Computed values

HSE gives orthorhombic magnesium germanium nitride a calculated band gap E_g of 4.15 eV. Experiment gives MgGeN2 (Pna21) a band gap of 4.28 eV (film, optical transmittance).

r²SCAN+rVV10 gives P63/mmc WSe2(0001) on R-3m Bi2Te2S(0001) a work per unit area to separate the interface into two free surfaces of 0.274 J m-2, a minimum interfacial distance of 3.67 angstrom and an interface dipole of 0.00695 eV.

HSE06 with spin–orbit coupling predicts that the In0.25Ga0.75As0.6875Sb0.3125–AlAs0.4375Sb0.5625 heterointerface grown on InP(001) has a conduction band step from In0.25Ga0.75As0.6875Sb0.3125 to AlAs0.4375Sb0.5625 of 0.629 eV, a valence band step from AlAs0.4375Sb0.5625 to In0.25Ga0.75As0.6875Sb0.3125 of 0.301 eV, a calculated band gap E_g of In0.25Ga0.75As0.6875Sb0.3125 of 0.550 eV and a calculated band gap E_g of AlAs0.4375Sb0.5625 of 1.48 eV.

r²SCAN+rVV10 gives the monoclinic HfO2(11-1)/P(010) interface a work per unit area to separate the interface into two free surfaces of 0.407 J m-2, a minimum interfacial distance of 2.61 angstrom and an interface dipole of 0.0293 eV.

r²SCAN predicts that Pd7In3 (C2/m) has a bulk modulus B_0 of 153 GPa.

r²SCAN gives amorphous Al2O3 with a Rh3Al overlayer (remark: a learned potential made the glass; this method failed a lab check: effective work function on HfO₂) an effective workfunction Φ_eff of 4.53 eV.

r²SCAN+rVV10 with HSE06 band edges predicts that a Ta3S2(010)/LiBr(110) stack, fit 2 (remark: this method failed a lab check: a barrier's change between two metals on one substrate) has an electron Schottky barrier of 3.80 eV and a hole Schottky barrier of 2.33 eV.

r²SCAN+rVV10 gives P63mc CdS(11-20) on Immm LiC(112) a work per unit area to separate the interface into two free surfaces of 0.549 J m-2, a minimum interfacial distance of 2.28 angstrom and an interface dipole of 1.39 eV.

r²SCAN+rVV10 predicts that Pt(111) on NaTaO3(120) (orthorhombic perovskite structure) (remark: this method failed a lab check: a work of adhesion's change between two substrates) has a reversible work per unit area to separate the interface into two free surfaces of 0.880 J m-2, a min(W_sep, 2γ_metal) of 0.883 J m-2 and an angle of contact of 125 degrees.

r²SCAN gives YOs4Si2 (P4_2/mnm) a calculated density of 13.83 g/cm3, an energy relative to competing phases of 42 meV/atom, a cohesive energy (E_coh) of 7.08 eV atom⁻¹ and a density of states at the Fermi level of 0.56 per eV per atom.

r²SCAN+rVV10 predicts that F-43m CdS(110) on P21/c Ca3WO6(10-1) has a work per unit area to separate the interface into two free surfaces of 1.08 J m-2, a minimum interfacial distance of 2.14 angstrom and an interface dipole of 0.758 eV.

r²SCAN+rVV10 gives I4/mmm La2BiO2(101) on Pm-3m K3AuO(110) a minimum interfacial distance of 2.20 angstrom and an interface dipole of 2.35 eV.

r²SCAN+rVV10 predicts that F-43m BN(100) on P4/nmm SrHCl(001) has a work per unit area to separate the interface into two free surfaces of 0.269 J m-2, a minimum interfacial distance of 2.50 angstrom and an interface dipole of 0.250 eV.

r²SCAN+rVV10 with HSE06 band edges gives R-3c Ti2O3(0001) on Pnma YAlO3(110) (remark: this method failed a lab check: a barrier's change between two metals on one substrate) an electron Schottky barrier of 2.82 eV and a hole Schottky barrier of 4.53 eV.

r²SCAN predicts that Na2ZnSiS4 (I-4) has a calculated E_g^dir of 3.91 eV.

r²SCAN+rVV10 with HSE06 band edges predicts that a Ni(100)/NaF(100) stack (remark: this method failed a lab check: a barrier's change between two metals on one substrate) has an electron Schottky barrier of 3.81 eV and a hole Schottky barrier of 5.03 eV.